DFT results

According to DFT (PBE), the (110) surface of FeCo3 in P4/mmm (7.1 Å film) has a surface energy σ of 2.5 J/m².
At the DFT (PBEsol) level, the (11-20) WTiCP surface in R3m (4.7 Å thick) shows a surface energy σ of 2.3 J/m².
According to DFT (PBEsol), an iodine atom occupying a sulfur lattice site in Mg4SSeTe2 in Amm2 (sublattice concentration 1/4) (remark: doubtful) has a net spin magnetic moment per cell of 0.252 μ_B and a highest spin moment of any atom of 0.008 μ_B.
At the DFT (r2SCAN) level, TiSi3C4 in P3m1 shows a calculated lowest direct band-gap energy E_dir of 1.604 eV.
At the DFT (PBEsol) level, the (110) In2PAs surface in I-42d (4.3 Å thick) shows an electron affinity χ of 3.6 eV.
According to DFT (PBE), the (11-20) Zn2Hg3Se2Te3 surface in R3m (4.5 Å thick) has a VBM depth below vacuum of 5.4 eV.
At the DFT (PBE) level, the (11-20) surface of wurtzite InN in P63mc (9.0 Å film) shows a surface energy σ of 1.3 J/m².
At the DFT (PBE) level, Bi substituting for Te (site 3 of 3) in CdZnSeTe in P3m1 (1 in 9) (remark: doubtful: the moment doesn't fit the electron count, so bands are partly filled on this k-mesh) shows a calculated E_LUMO − E_HOMO of 0.000 eV.
As measured, ZrO2 (phase not stated) has a formation enthalpy of -1090 kJ/mol (298 K). According to DFT (PBE), ZrO2 in Pca21 (remark: doubtful) has a formation energy from the elements of -3.4 eV/atom.
According to DFT (r2SCAN), the (11-20) MgGaInO4 surface in R3m (6.7 Å thick) has a VBM depth below vacuum of 6.3 eV.
According to DFT (PBEsol), the (110) D03 GaFe3 surface in Fm-3m (4.0 Å thick) has a near-Fermi-level density of states (DOS, window half-width ≈ 0.2 eV) of 1.082 states/eV per atom, a degree of spin polarisation around E_F of -45.58 % and a highest spin moment of any atom of 2.593 μ_B.
Measurements on WS2 (R3m) find an optical gap of 2.02 eV (film, 1 layer, photoluminescence band centre). At the DFT-LDA level, a sheet of 3R-WS2 in R3m (1 layer) shows a calculated band gap of 1.9 eV.